Simulation summary

compound, symmetry, case, expt., theory, mean atomic volume [Å^3/atom]
ZrVS4, "I-4, #82", -, -, PET-OMat-S (machine-learned potential), 28.5
AlNi7, "Fm-3m, #225", -, -, SevenNet-0 (machine-learned potential), 10.8
Zn2Pb2STe3, "R3m, #160", -, -, DFT-LDA, 31.3
AlCu4Ni2, "R3m, #160", (0001) in-plane biaxial strain of -2.4%, -, DFT (PBEsol), 11.1
Hf4Ca3SrSb8, "R-3m, #166", under 4 GPa pressure, -, PET-MAD-S 1.6 (machine-learned potential), 26.6
Nb3TaAsP3, "Cm, #8", (001) in-plane biaxial strain of -1.5%, -, DFT (PBEsol), 15.6
PdBa2Te, "R-3m, #166", -, -, DFT (PBEsol), 37.6
In5N2Sb3, "Imm2, #44", -, -, PET-OMat-S (machine-learned potential), 24.3
BiNi4Hf4Sb3, "Pmm2, #25", -, -, r²SCAN+D3(BJ), 20.8
AgLi3I4, "Pmm2, #25", -, -, DFT (PBEsol), 32.1
U2Zr, P6/mmm, -, -, r2SCAN meta-GGA, 20.6
MgCd5Se4Te2, "P3m1, #156", -, -, PET-OMat-S+D3(BJ) (machine-learned potential), 30.1
InRuCa, "Pnma, #62", -, -, r2SCAN meta-GGA, 21.9
A15 AuNb3, -, -, volume = 17.73 Å³/atom (diffraction), optB88-vdW, 18.0
AlPt2, "Pnma, #62", -, -, PET-MAD-S 1.6 (machine-learned potential), 14.7
ZnCdTe2, "Pmn21, #31", -, -, r2SCAN meta-GGA, 31.7